According to PET-OMat-S (machine-learned potential), the (101) surface plane of tetragonal YCo2B2 in I4/mmm (10.0 Å thick film) has a surface energy σ of 2.4 J m-2.
At the DFT (r2SCAN) level, the (010) surface of AlBP2 in Cm (8.3 Å film) shows a N(E_F) of 0.356 states/eV per atom.
According to DFT (PBE), the (0001) surface plane of hexagonal Pt2Si3 in P63/mmc (12.1 Å thick film) has an average nearest-neighbor distance of 2.448 Å, a slab thickness between the outermost nuclei of 10.10 Å and a minimum interatomic distance of 2.366 Å.
According to MACE-MPA-0+D3(BJ) (machine-learned potential), 2H-gallium monosulfide has a volume per atom of 22 Å^3/atom. As measured, it has a volume of 21.57 Å³/atom (diffraction).
At the SevenNet-0 (machine-learned potential) level, N_O in trigonal Mg3O2Se in P-3m1 (substitution level 1/8) shows a substitution energy E_sub of 2.9 eV.
At the LDA (VWN) level, PbGe3Se4 in I4/mmm (remark: doubtful: it includes the strain energy of another functional's geometry) shows a mixing enthalpy with respect to I4/mmm PbSe and I4/mmm GeSe of 52.31 meV/atom.
According to DFT (PBEsol), Al_Si in monoclinic Mg2SnSiN4 in C2 (substitution level 1/4) has a substitution energy E_sub of 2.3 eV.
According to r2SCAN0, neutral V_O (6-fold site) in monoclinic CsNaH2O2 in Pm (48-atom simulation cell) has a computed largest eigenvalue gap in the neighborhood of the Fermi level of 4.022 eV and a computed occupied-unoccupied gap of 4.022 eV.
At the DFT (PBE) level, the (001) surface plane of monoclinic La2SO6 in C2/c (7.9 Å thick film) shows an ionization energy of 4.8 eV.
At the DFT (PBEsol) level, the (100) surface plane of tetragonal zirconium oxide (ZrO2) in P42/nmc (3.6 Å thick film) shows a conduction band minimum below the vacuum level of 2.6 eV. Experiment gives ZrO2 (phase not stated) an electron affinity of 2.07 eV.
According to DFT (PBE), a (11-20) film of AsP (about 9 Å thick) has a conduction band minimum below the vacuum level of 4.8 eV.
According to DFT (r2SCAN), the (001) surface plane of monoclinic WTiO4 in P21/c (5.0 Å thick film) (remark: doubtful: it includes the strain energy of another functional's geometry) has a surface energy σ of 1.1 J m-2.
According to SevenNet-l3i5 (machine-learned potential), orthorhombic TiMoSi2 in Pmn21 has a min. optical phonon freq. at Γ (imag. as negative) of 102.9 cm⁻¹.
According to r2SCAN+rVV10, a 2D slab of hexagonal boron monoarsenide (BAs) in P63/mmc (2-layer slab) has a cleavage energy of 0.3 J m-2.
According to DFT-LDA, tetragonal Pb8Se3STe4 in I4/mmm (remark: doubtful: it includes the strain energy of another functional's geometry) has a mixing enthalpy with respect to P4/mmm Pb2SeTe and P4/mmm Pb2STe of -0.637 meV/atom.
At the PET-OMat-S (machine-learned potential) level, the (010) surface plane of monoclinic Sn2STe in Cm (4.3 Å thick film) shows a surface energy σ of 0.1 J m-2.
According to PBEsol+U, cubic MgCr2Se4 in Fd-3m has a magnetization M of 0.9 Bohr magnetons per atom.
At the DFT (r2SCAN) level, a (110) film of HfSnS4 (about 8 Å thick ({100} on the underlying cubic axes)) shows a conduction band minimum below the vacuum level of 5.2 eV.
At the DFT (PBEsol) level, the (11-20) surface plane of rhombohedral Zr2CN in R-3m (4.9 Å thick film) shows an average nearest-neighbor distance of 2.236 Å, a slab thickness between the outermost nuclei of 3.292 Å and a minimum interatomic distance of 2.216 Å.
At the DFT (r2SCAN) level, the (010) surface plane of monoclinic calcium acetylide-II (8.2 Å thick film) shows a computed direct gap E_g,dir of 2.454 eV.
According to DFT-LDA, a neutral Si vacancy in Y2Ti2GeSi in P4mm (24-atom cell, from the pure elements) has a formation enthalpy of 3.5 eV.
At the DFT (PBEsol) level, neutral V_Si in cubic Si4Sn3Ge in P-43m (pure-element reservoirs, 32-atom supercell) shows a formation enthalpy of 1.7 eV.
At the DFT (PBEsol) level, the (111) surface plane of cubic Ag3Zn in Pm-3m (4.6 Å thick film) (remark: doubtful) shows a density of electronic states g(E) within roughly 0.2 eV on either side of the Fermi level of 0.399 states/eV per atom.
At the RPBE level, the (11-20) surface plane of trigonal CSi3 in P3m1 (5.1 Å thick film) shows a WF of 5.1 eV.
According to PW91, the (11-20) surface of TiNbN2 in P-6m2 (7.4 Å film) has a density of electronic states g(E) within roughly 0.2 eV on either side of the Fermi level of 0.754 states/eV per atom.
At the MACE-MPA-0 (machine-learned potential) level, triclinic Si2AsP3O14 in P1 shows a formation enthalpy of -2.2 eV/atom.
At the PET-OMAD-S+D3(BJ) (machine-learned potential) level, rhombohedral BiSbSe2Te in R3m shows an incompressibility of 48 GPa. In the lab, BiSbSe2Te (alloy, R-3m) shows a bulk modulus of 46.5 GPa (high-pressure X-ray diffraction).
According to DFT (r2SCAN), the (010) surface plane of monoclinic SnGeS2 in Cm (3.9 Å thick film) has a conduction band minimum below the vacuum level of 3.7 eV.
According to PET-OMat-S (machine-learned potential), the (110) surface of zinc-blende InP in F-43m (6.2 Å film) has a surface energy σ of 0.6 J m-2. Experimentally, the (110) surface of InP (F-43m) has a surface energy of 0.86 J/m² (single crystal, (110) face, indentation bend fracture).
According to DFT (r2SCAN), tetragonal Hf3Ge2 in P4/mbm (remark: doubtful: it includes the strain energy of another functional's geometry) has a formation enthalpy of -0.8 eV/atom.
At the DFT (PBE) level, the (10-10) surface plane of L11 CoPt in R-3m (6.2 Å thick film) shows a surface energy σ of 1.9 J m-2.
According to DFT (PBE), neutral Al_P (next to 1 Ga and 3 In) in monoclinic In4GaAlP6 in Pm (24-atom simulation cell) (remark: doubtful) has a net μ_spin per cell of 0.220 μB and a largest on-site spin moment of 0.022 μB.